First-principles data

Formula & Space group & Case & Theory & Remark & Result & experimental value \\
\hline
orthorhombic intermetallic YLu$_2$Sc$_3$Pd$_6$ & Immm & +0.5% strain applied along the [001] axis & BEEF-vdW & - & density of states within about 0.4 eV of the Fermi energy 0.698 states/eV per atom & - \\
rhombohedral Ti$_2$Nb$_2$CrN$_5$ (titanium niobium chromium nitride) & R$\bar{3}$m & R$\bar{3}$m ordering, 43% unlike pairs & DFT-r2SCAN & - & density of states within about 0.4 eV of the Fermi energy 0.362 states/eV per atom; spin polarisation of the electronic states near the Fermi level -5.36 %; largest single-site spin moment (m$_{max}$) 2.521 Bohr magnetons & - \\
tetragonal intermetallic Ti$_2$Co$_5$NiAl$_4$ & I4/mmm & - & AM05 & - & density of states within about 0.4 eV of the Fermi energy 0.689 states/eV per atom & - \\
cubic intermetallic ZrTiTa$_{12}$W$_2$ & Fm$\bar{3}$ & - & AM05 & - & density of states within about 0.4 eV of the Fermi energy 1.020 states/eV per atom & - \\
orthorhombic Nb$_3$TaO$_8$ (niobium tantalum oxide) & Pmmm & - & DFT-r2SCAN & - & density of states within about 0.4 eV of the Fermi energy 0.416 states/eV per atom & - \\
TaGa2O4 & Imma & on the lattice of VGa2O4 & DFT-PBEsol & - & density of states within about 0.4 eV of the Fermi energy 0.453 states/eV per atom & - \\
Ti2Ag & Fmmm & - & optB86b-vdW & - & density of states within about 0.4 eV of the Fermi energy 0.829 states/eV per atom & - \\
trigonal PbGe$_{14}$Si & P3m1 & external pressure of 3 GPa & OFR2 & - & density of states within about 0.4 eV of the Fermi energy 0.110 states/eV per atom & - \\
orthorhombic MgIr$_2$Se$_6$ (magnesium iridium selenide) & Cmmm & - & DFT-r2SCAN & - & density of states within about 0.4 eV of the Fermi energy 0.797 states/eV per atom & - \\
tetragonal Ba$_3$Tl$_2$O$_6$ (barium thallium oxide) & I4/mmm & keeping the Ba$_3$In$_2$O$_6$ lattice & AM05 & - & density of states within about 0.4 eV of the Fermi energy 0.070 states/eV per atom & - \\
monoclinic Al$_4$Ru$_6$SiGe & C2/m & - & optB88-vdW & - & density of states within about 0.4 eV of the Fermi energy 0.561 states/eV per atom & - \\
PbAg2SnS4 & Imma & - & DFT-r2SCAN & - & density of states within about 0.4 eV of the Fermi energy 0.262 states/eV per atom; ΔE relative to the I222 (form 1) polymorph 49.84 meV per atom & - \\
tetragonal VNbLaSi$_2$C & P4/mmm & external pressure of 15 GPa & BLYP & - & density of states within about 0.4 eV of the Fermi energy 0.553 states/eV per atom & - \\
tetragonal intermetallic CoPtNi$_3$Al$_5$ & I4mm & under biaxial strain of +3% in the (001) plane, other dimensions fixed & DFT-r2SCAN & - & density of states within about 0.4 eV of the Fermi energy 0.510 states/eV per atom; strain energy 24.02 meV per atom; direction-averaged in-plane stress σ$_{ip}$ (positive for tension) 9.847 GPa & - \\
orthorhombic NiCo$_3$Si$_8$ (nickel cobalt silicide) & Cmmm & under biaxial strain of -2.4% in the (001) plane, other dimensions fixed & TPSS & - & density of states within about 0.4 eV of the Fermi energy 0.260 states/eV per atom & - \\
trigonal Zn$_2$Pb$_4$Se$_5$Te & P$\bar{3}$m1 & - & DFT-r2SCAN & - & density of states within about 0.4 eV of the Fermi energy 0.041 states/eV per atom; elastic tensor component C$_{11}$ 64.55 GPa; elastic tensor component C$_{12}$ 59.11 GPa; elastic tensor component C$_{13}$ 41.83 GPa; elastic tensor component C$_{33}$ 91.75 GPa; elastic tensor component C$_{44}$ 21.60 GPa & - \\
SnSTe & Pm & Pm order with 43% unlike pairs & OFR2 & doubtful: a label or description may not fit the structure that was computed & density of states within about 0.4 eV of the Fermi energy 0.259 states/eV per atom & - \\
rhombohedral Ir$_3$RuSe$_8$ (iridium ruthenium selenide) & R$\bar{3}$ & - & DFT (LDA) & - & density of states within about 0.4 eV of the Fermi energy 0.643 states/eV per atom & - \\
orthorhombic intermetallic Ru$_6$Ag$_6$CuNi$_3$ & Fmm2 & [001], [100] shear strain component = +4.5% & DFT-HSE06 & - & density of states within about 0.4 eV of the Fermi energy 0.594 states/eV per atom & - \\
cubic intermetallic V$_3$Zn & Pm$\bar{3}$m & spin-paired calculation & DFT-r2SCAN & - & density of states within about 0.4 eV of the Fermi energy 1.203 states/eV per atom & - \\
orthorhombic SrCu$_2$O$_3$ (strontium copper oxide) & Pmmn & -0.8% (010) biaxial strain & v2-sregTM & - & density of states within about 0.4 eV of the Fermi energy 0.302 states/eV per atom & - \\
tetragonal Al$_2$PdCo$_2$IrMn$_2$ & P4mm & - & optPBE-vdW & - & density of states within about 0.4 eV of the Fermi energy 0.518 states/eV per atom; spin polarisation of the electronic states near the Fermi level 47.39 %; largest single-site spin moment (m$_{max}$) 3.315 Bohr magnetons & - \\
trigonal Sn$_9$Si$_2$C & P3m1 & - & SCAN & - & density of states within about 0.4 eV of the Fermi energy 0.203 states/eV per atom & - \\
YB12 & Fm-3m & - & DFT-HSE06 & - & density of states within about 0.4 eV of the Fermi energy 0.062 states/eV per atom & - \\
CoCu3 & Cmcm & spins parallel & DFT (LDA) & - & density of states within about 0.4 eV of the Fermi energy 0.760 states/eV per atom; spin polarisation of the electronic states near the Fermi level -52.85 %; largest single-site spin moment (m$_{max}$) 1.326 Bohr magnetons & - \\
monoclinic intermetallic V$_3$Rh$_2$ & C2/c & - & DFT-r2SCAN & - & density of states within about 0.4 eV of the Fermi energy 1.077 states/eV per atom & - \\
tetragonal intermetallic TaNb$_2$Mo$_3$ & I4/mmm & - & optB88-vdW & - & density of states within about 0.4 eV of the Fermi energy 0.692 states/eV per atom & - \\
monoclinic Mo$_3$Ti$_5$C$_2$N$_2$ & C2 & - & N12 & - & density of states within about 0.4 eV of the Fermi energy 0.664 states/eV per atom & - \\
rhombohedral Y$_5$Ti$_3$N$_8$ (yttrium titanium nitride) & R$\bar{3}$m & -0.8% strain applied along the [1$\bar{1}$00] axis & DFT-HSE06 & - & density of states within about 0.4 eV of the Fermi energy 0.219 states/eV per atom; strain energy 0.902 meV per atom; stress along the uniaxial loading direction (positive for tension) -2.938 GPa & - \\
orthorhombic CoMnGe & - & [100], [001] shear strain component = +3.38% & DFT-r2SCAN & - & density of states within about 0.4 eV of the Fermi energy 0.356 states/eV per atom; spin polarisation of the electronic states near the Fermi level -8.73 %; largest single-site spin moment (m$_{max}$) 3.449 Bohr magnetons & unstrained CoMnGe (Pnma): ordered moment = 3.54 μB (for Mn, 1.2 K, neutron powder diffraction) \\
rhombohedral Al$_3$In$_5$N$_4$As$_4$ & R3m & - & DFT-r2SCAN & - & density of states within about 0.4 eV of the Fermi energy 0.064 states/eV per atom & - \\
tetragonal intermetallic HfPd$_9$Ga$_2$ & P4/mmm & - & DFT-HSE06 & - & density of states within about 0.4 eV of the Fermi energy 0.435 states/eV per atom & - \\